Calculated properties

Calculations on LiBeP [P4/nmm] with r2SCAN yield a r2SCAN electronic dielectric constant of 7.49.

Calculations on pentavanadium octasulfide [C2/m] with r2SCAN with the gap of HSE06, with independent particles yield an optical constant k of the film at 365 nm of 1.36 and a film n at 365 nm of 3.16.

With r2SCAN, we obtain for a (001)-oriented surface of FeMn5 [Cmmm] a surface energy per unit area of 2.10 J/m2.

With PBEsol, we obtain for a (20-21)-oriented surface of GaHfCu2 [P63/mmc] a surface energy per unit area of 2.18 J/m2.

Calculations on Ga3Co4V [I4/mmm] with r2SCAN, for the best-conducting or the mean polarisation (remark: above a zero of ε1 at 0.82 eV that is too damped to count) yield a lowest plasmon resonance energy (max-conductivity or avg. polarization) of 17.77 eV.

Calculations on Bi4O4Se3 [Amm2] with r2SCAN+rVV10 yield a ρ of 8.78 g/cc, an E_compound − E_competing phases of 55 meV/atom and an E_coh of 3.66 eV/atom.

With r2SCAN, we obtain for Ba6Cd2Zn [Fmmm] a calculated band-gap energy of 0.00 eV.

With r2SCAN+rVV10, we obtain for a (21-30)-oriented surface of HgCs6O2 [P-31m] a surface energy per unit area of 0.20 J/m2.

With r2SCAN, we obtain for SnMg2SiP4 [I-4] a ρ of 2.89 g/cc, an E_compound − E_competing phases of 4 meV/atom and an E_coh of 3.58 eV/atom.

With r2SCAN, from the optical spectrum, we obtain for MgTi4N5 [C2/m] a ħω_p (Drude) of 4.67 eV.

Calculations on the (10-10) surface of Li2Pr2Cu15 [R-3m] with r2SCAN yield a surface energy per unit area of 1.44 J/m2.

With HSE06+D3, we obtain for InCuTeS [I212121] a calculated band-gap energy of 1.01 eV.

Calculations on MoLu2O6 [C2/c] with Boltzmann equation in r2SCAN yield a proportion of κL due to wave-like phonon tunnelling at 300 K (Boltzmann equation, r2SCAN) of 21.45 %, a κph anisotropy ratio (max/min, 300 K, r2SCAN-BTE) of 1.44, a r2SCAN BTE phonon thermal conductivity κph in the direction of poorest heat conduction at 300 K of 2.21 W/mK, a mean relative phonon linewidth at 300 K (r2SCAN) of 2.6 % and a mean phonon thermal conductivity at 300 K calculated with the r2SCAN functional of 2.6 W/mK.

With r2SCAN, we obtain for calcium monoaluminate [Cmcm] a formation enthalpy of -3.24 eV/atom. In experiments on CaAl2O4 (P21/c), the formation enthalpy is -2320 kJ/mol (298 K, thermochemical tables).

With Meep, on r2SCAN, we obtain for MnCo3Si4 [R3] (gap: HSE06) a best focus (BF) difference between two pitches on the photomask of 5.5 nm and a contrast of the reticle's dense line/space pattern of 97.3 %.

Calculations on a (211)-oriented surface of cubic barium metastannate with r2SCAN yield a surface energy per unit area of 1.40 J/m2.

With r2SCAN, we obtain for Cs2SiAs2 [Ibam] a lattice contribution to the thermal conductivity along a at 300 K (Boltzmann transport, r2SCAN functional) of 0.55 W/mK, a lattice contribution to the thermal conductivity along b at 300 K (Boltzmann transport, r2SCAN meta-GGA) of 0.40 W/mK, a lattice thermal conductivity along [001] at 300 K obtained by solving the BTE with r2SCAN force constants of 2.18 W/mK, a phonon mean free path at which the normalized cumulative κL reaches 0.5 (BTE with r2SCAN, T = 300 K) of 10.2 nm, a r2SCAN-BTE orientationally averaged lattice thermal conductivity at 300 K in the isotopically pure limit of 1.05 W/mK and a four-phonon scattering fraction for heat-carrying modes at 300 K from the Boltzmann transport equation with r2SCAN of 9.1 %.

With Boltzmann equation in r2SCAN, we obtain for CdCuAgSiSe4 [I-4] a proportion of κL due to wave-like phonon tunnelling at 300 K (Boltzmann equation, r2SCAN) of 10.00 %, a lattice thermal conductivity anisotropy κ_max/κ_min at 300 K (r2SCAN) of 1.21, a lowest directional κL at 300 K (r2SCAN) of 1.01 W/mK, a mean relative phonon linewidth at 300 K (r2SCAN) of 4.3 % and a BTE-calculated mean phonon thermal conductivity κph at 300 K using the r²SCAN functional of 1.15 W/mK.

Calculations on MnPd2As [Fm-3m] with r2SCAN, from the optical spectrum yield a ħω_p (Drude) of 5.11 eV.

With r2SCAN+D4, from the optical spectrum, we obtain for Ir3Ho4 [R-3m] a ħω_p (Drude) of 4.00 eV.

With PBEsol, we obtain for NiMg4 [I4/m] (compare: mixture) a band gap calculated with the PBEsol functional of 0.00 eV.

With r2SCAN, we obtain for yttrium indate [R-3] a magnetic moment per atom of 0.00 μB per atom.

With rev-vdW-DF2, we obtain for Nb3N2 [R-3c] a ρ of 8.22 g/cc, an E_compound − E_competing phases of 21 meV/atom and a Fermi-level density of states of 0.54 per eV per atom.

Calculations on CdMgSeS [Pca21] (temperature: 300) with r2SCAN yield a largest eigenvalue of κ_lat (r2SCAN, phonon BTE, T = 300 K) of 5.90 W/mK, a r2SCAN-BTE orientationally averaged lattice thermal conductivity at 300 K in the isotopically pure limit of 5.01 W/mK, a four-phonon scattering fraction for heat-carrying modes at 300 K from the Boltzmann transport equation with r2SCAN of 14.0 %, a phonon mean free path at which the normalized cumulative κL reaches 0.5 (BTE with r2SCAN, T = 300 K) of 152.7 nm, a lattice contribution to the thermal conductivity along a at 300 K (Boltzmann transport, r2SCAN functional) of 4.47 W/mK and a lattice contribution to the thermal conductivity along b at 300 K (Boltzmann transport, r2SCAN meta-GGA) of 4.31 W/mK.

With HSE06+D3, we obtain for AlSmH6 [R-3m] a formation enthalpy of -0.39 eV/atom.

With HSE06, we obtain for In3AsTe3 [Cm] a calculated band-gap energy of 0.38 eV.

With r2SCAN+rVV10, we obtain for a (111)-oriented surface of SnZrO4 [P2/c] a surface energy per unit area of 1.53 J/m2.

With Ziman's formula (on r2SCAN's electron-phonon coupling, with PBEsol's spin-orbit correction), we obtain for Ba2SrIr [Immm] a relative increase in electron-phonon resistivity with temperature at 300 K in r²SCAN (spin-orbit correction included, if any) of 0.338 % per K.

Calculations on Zn2MnRa2As2O2 [I4/mmm] with r2SCAN yield a formation enthalpy of -1.46 eV/atom.

With r2SCAN, we obtain for Ti3Ca2O8 [C2/m] a modulus of elasticity in shear of 58 GPa and a Young's modulus (Y) of 153 GPa.

With r2SCAN+rVV10, quasi-harmonic to first order, we obtain for NaSbTe2 [R-3m] a (∂P/∂T)_V at 300 K (r2SCAN) of 2.22 MPa/K, a Grüneisen parameter γ at 300 K (r2SCAN+vdW) of 1.71 and an αV/3 at 300 K (r2SCAN) of 23.1 10⁻⁶/K.

Calculations on Y3Ge6N11 [P4bm] with r2SCAN yield a magnetic moment per atom of 0.00 μB per atom.